We ran PBEsol on tetragonal ordered CdSe0.5Te0.5 [No. 115] and found that its ΔEf is -0.46 eV/atom.
When monoclinic Co3Ni3Pt2 [No. 6] is calculated with SevenNet-0 (machine-learned potential) (remark: without LO-TO splitting), the highest Γ-point phonon frequency is 280 cm⁻¹.
When arsenopyrite iron sulfarsenide (-2% biaxial strain in the (100) plane) is calculated with LDA, the me* is 2.38 m₀.
We ran PBEsol on tetragonal Al8Fe4Th [No. 139] and found that its bulk modulus K is 137 GPa.
When trigonal As2GaSb [No. 156] is calculated with PBE (remark: doubtful: it includes the strain energy of another functional's geometry), the ΔEf is 0.00 eV/atom.
We ran PBE+D3(BJ) on trigonal Hf2S4Se2Ta [No. 164] and found that its density of states within about 0.2 eV of the Fermi energy is 0.279 states/eV per atom.
When triclinic Ba2LaO6Ru [No. 2] (-1% uniaxial strain along [100]) is calculated with PBEsol, the atomic volume is 15.3 Å3/atom. Experiment gives unstrained Ba2LaO6Ru (P-1) a volume of 15.59 Å³/atom (diffraction).
We ran r2SCAN on cubic CuO6SbSr2 [No. 225] (+2% uniaxial strain along [001]) and found that its density of states within about 0.2 eV of the Fermi energy is 0.264 states/eV per atom and its largest atomic spin magnetic moment is 0.000 μB.